Computed values

| Formula | Symmetry | Method | Remark | Result | expt. |
|---|---|---|---|---|---|
| wurtzite ZnS | - | BLYP | - | volume 21.3 Å³/atom | volume = 19.81 Å³/atom (diffraction) |
| InHg7S6Cl5 | #2 | revPBE | it relaxed far from the starting structure | formation energy -0.37 eV/atom | - |